Q: What does LDA give for ordered NaMg0.5Cd0.5 [P63/mmc] (remark: without LO-TO splitting)?
A: The highest-frequency Γ mode without LO–TO splitting is 207 cm^-1.

Q: What does PBEsol give for MnZn5Te6 [P3m1]?
A: The highest spin magnetic moment among all atomic sites is 4.161 μB.

Task: estimate the r2SCAN result for K4SbTaO6 [P3] (ε = -4.5% along [0001], all other strain components zero).
Answer: strain energy E_s 16.02 meV/atom and σ (uniaxial, tension positive) -7.065 GPa

Task: estimate the PBE result for PtNiAl3 [P3m1] (-1.6% [1-100] uniaxial strain).
Answer: mean ε_trans 0.434 %

Task: estimate the PBE+D3(BJ) result for hexagonal lanthanum oxide ((0001) biaxial strain, ε = +3%) (remark: without LO-TO splitting).
Answer: highest-frequency Γ mode without LO–TO splitting 428 cm^-1
Experimentally, unstrained La2O3 (P-3m1) has a highest zone-centre phonon of 408 cm⁻¹ (single crystal, Raman spectroscopy).

Q: What does r2SCAN give for HfZrO4 [Pc] (+1% biaxial strain in the (010) plane) (remark: without LO-TO splitting)?
A: The highest-frequency Γ mode without LO–TO splitting is 757 cm^-1.

Q: What does LDA give for LiGe3P3 [Pmc21]?
A: The effective mass of electrons is 0.38 m₀.

Q: What does PET-OMat-S (machine-learned potential) give for Ta3S4 [C2/m] (+1% [100] uniaxial strain)?
A: The strain energy E_s is 0.726 meV/atom and the σ (uniaxial, tension positive) is 1.321 GPa.